Simulation summary

Compound  Symmetry  Method  Enthalpy of formation [eV atom⁻¹]  measured
L10 FePt  P4/mmm  r2SCAN+rVV10, corrected for spin-orbit coupling  -0.3  formation enthalpy -45.9 kJ/mol (give or take 0.02)
La3CuO2S3  No. 62  revPBE  -2.3  -
defect chalcopyrite HgGa2S4  I-4  B3LYP  -0.6  -
EuAuSb  No. 194  BLYP  -0.9  -
alpha-WB  No. 141  r2SCAN+D3  -0.4  formation enthalpy -71.1 kJ/mol (tetragonal, 298 K)
Zr5Pb3  No. 193  rev-vdW-DF2  -0.3  formation enthalpy -404.8 kJ/mol (high-temperature direct synthesis calorimetry)
LiNO3  No. 167  optB86b-vdW  -1.1  formation enthalpy -482.9 kJ/mol, or -1.001 eV/atom (298.15 K, National Bureau of Standards evaluation of thermochemical measurements)
Ca12Al14O33  No. 82  optB88-vdW  -3.3  Ca12Al14O33 (I-43d): formation enthalpy -19414 kJ/mol (298 K)
K2Si2O5  No. 9  HSEsol  -2.7  formation enthalpy -2.889 eV/atom (monoclinic, 298 K)
1:2 ordered perovskite Ba3MgTa2O9  -  r2SCAN+D3  -3.4  -
CeS  No. 225  revPBE+D3  -2.1  formation enthalpy -459.4 kJ/mol, or -2.381 eV/atom (298 K)
CoP2  P21/c  BEEF-vdW  -0.5  -